Computed values

PET-MAD-S 1.6+D3(BJ) (machine-learned potential) run on coloradoite (HgTe), biaxial ε∥ = +1.2%, (001) plane finished: elastic strain energy = 0.636 meV/atom, average in-plane stress (tensile positive) = 0.272 GPa
r²SCAN0 run on RbTaF6 (Fm-3m, No. 225) finished: calculated electronic band gap = 9.93 eV
HSE12s run on Fe2Ni (C2/m) finished: total magnetic moment per atom = 2.62 μ_B/atom
v2-sregTM run on ScFe2In (Fm-3m, No. 225) finished: density of states within about 0.2 eV of the Fermi energy = 1.514 states/eV per atom, ⟨vF⟩ = 1.892 10⁵ m/s, electron spin polarization in an energy window around EF = -66.12 %, largest local magnetic moment (spin contribution) = 2.226 μB
r2SCAN meta-GGA run on CaGaAlSe2S2 (P21, No. 4), biaxial ε∥ = +0.8%, (010) plane (remark: without LO-TO splitting) finished: maximum zone-center phonon frequency (no LO-TO splitting) = 444 1/cm
r²SCAN+D3(BJ)-ATM run on ordered LiTe0.25S0.75 (P1, No. 1) finished: harmonic average of the effective mass of holes over crystal directions = 0.867 m_e
HSE06 hybrid DFT run on HfNiAs (P63/mmc, No. 194) finished: density of states within about 0.2 eV of the Fermi energy = 0.448 states/eV per atom, G_Hill = 80.28 GPa, VRH-averaged elastic modulus E = 208.5 GPa, single-crystal elastic constant C11 = 313.9 GPa, single-crystal elastic constant C12 = 176.7 GPa, single-crystal elastic constant C13 = 100.8 GPa
MACE-MPA-0 (machine-learned potential) run on Sc2Ge2S7 (C2/m) (remark: without LO-TO splitting) finished: maximum zone-center phonon frequency (no LO-TO splitting) = 362 1/cm
HSE06 hybrid DFT run on SrPt2Cd3 (P6/mmm) (remark: without LO-TO splitting) finished: maximum zone-center phonon frequency (no LO-TO splitting) = 197 1/cm
SG4 run on CsYBiH (P3m1, No. 156) finished: ΔEf = -0.35 eV/atom
r2SCAN meta-GGA run on Hf2ZrSe4S2 (Cm) finished: theoretical density = 6.121 g/cc, mean distance to the closest neighbouring atom = 2.584 Å, unit-cell edge length a = 19.38 Å, lattice parameter b = 3.775 Å, cell parameter along the c axis = 6.145 Å, ∠(a, c) of the conventional cell = 91.62 deg
PET-OMat-S (machine-learned potential) run on KNa2N9 (C2/m, No. 12) finished: G_Hill = 8.45 GPa, VRH-averaged elastic modulus E = 22.42 GPa, Γ-point frequency of the computational cell's topmost phonon branch = 2206 1/cm, E_mix (ref. KN3 and NaN3, both R-3m) = 3.092 meV/atom, Voigt-Reuss-Hill Poisson ratio ν_VRH = 0.327, polycrystalline longitudinal elastic wave velocity vl = 4.366 km/s
HSE06 hybrid DFT run on ordered Ti0.2Zr0.8 (R-3m, No. 166) finished: density of states within about 0.2 eV of the Fermi energy = 1.459 states/eV per atom
r2SCAN meta-GGA run on Pd3FeAg2 (P4/mmm, No. 123) finished: total magnetic moment per atom = 0.66 μ_B/atom
HSE06 hybrid DFT run on ordered Ta1.5Nb0.5Re (P4/mmm, No. 123) finished: V/N = 16.7 Å³/atom
r2SCAN meta-GGA run on wurtz-stannite MgCu2SiS4, under biaxial strain of -3.6% in the (010) plane, other dimensions fixed finished: mean distance to the closest neighbouring atom = 2.172 Å, minimum distance from S to its nearest neighbors = 2.106 Å, distance from S to its farthest first-shell neighbor = 2.400 Å
DFT (PBEsol) run on SrGeV2O8 (C2/m, No. 12) (remark: without LO-TO splitting) finished: maximum zone-center phonon frequency (no LO-TO splitting) = 959 1/cm
MACE-MPA-0 (machine-learned potential) run on YbPdCu4 (F-43m, No. 216) finished: V/N = 14.6 Å³/atom
DFT (PBEsol) run on K2InH5 (P4/mmm, No. 123) finished: single-crystal elastic constant C13 = 9.01 GPa, single-crystal elastic constant C33 = 61.65 GPa, single-crystal elastic constant C44 = 9.31 GPa, Voigt-Reuss-Hill Poisson ratio ν_VRH = 0.252, polycrystalline longitudinal elastic wave velocity vl = 3.613 km/s, vt (polycrystal) = 2.082 km/s
DFT (PBEsol) run on PtLiAgSb (F-43m, No. 216) finished: ΔEf = -0.37 eV/atom
DFT (PBEsol) run on BeAgVO4 (I-4, No. 82) finished: G_Hill = 29.24 GPa, VRH-averaged elastic modulus E = 78.10 GPa, single-crystal elastic constant C11 = 126.1 GPa, single-crystal elastic constant C12 = 59.87 GPa, single-crystal elastic constant C13 = 60.02 GPa
DFT (PBEsol) run on CdLaLuSiO6 (R3, No. 146) (remark: without LO-TO splitting) finished: maximum zone-center phonon frequency (no LO-TO splitting) = 709 1/cm
HSE06 hybrid DFT run on NiCu4 (I4/m, No. 87), biaxial ε∥ = -1.2%, (001) plane (remark: without LO-TO splitting) finished: maximum zone-center phonon frequency (no LO-TO splitting) = 236 1/cm
r²SCAN+rVV10 run on LiHgBr3 (C2/m, No. 12), biaxial ε∥ = +1%, (001) plane finished: calculated electronic band gap = 2.26 eV
LDA+U run on Cu3PSe4 (I-42m) finished: θD from elastic constants = 285.1 K
HISS run on ordered TlGaSe1.5Te0.5 (R3m, No. 160) finished: calculated minimum direct energy gap = 0.724 eV
MN12-SX run on HfV2O4 (Imma, No. 74) finished: calculated minimum direct energy gap = 3.907 eV, largest local magnetic moment (spin contribution) = 2.526 μB
r2SCAN meta-GGA run on M-YTaO4 (C2/c, No. 15) finished: calculated electronic band gap = 4.66 eV [experimental value: optical gap 5.0 eV (single crystal, absorption edge from Tauc plots of polarized transmittance)]
SevenNet-0+D3(BJ) (machine-learned potential) run on scheelite-type ScVO4 (I41/a), +1.5% biaxial strain in the (001) plane finished: V/N = 10.8 Å³/atom [experimental value: unstrained ScVO4 (I41/amd): volume 11.72 Å³/atom (diffraction)]
HSE06 hybrid DFT run on Sc2ZrPd3 (P4/mmm, No. 123) (remark: doubtful: it includes the strain energy of another functional's geometry) finished: ΔEf = -0.92 eV/atom
r²SCAN+D3(BJ) run on HfSn2S3Se3 (R3, No. 146) finished: calculated electronic band gap = 0.72 eV
HSE06 hybrid DFT run on VRh (P2/m, No. 10), biaxial ε∥ = -1%, (001) plane finished: calculated electronic band gap = 0.00 eV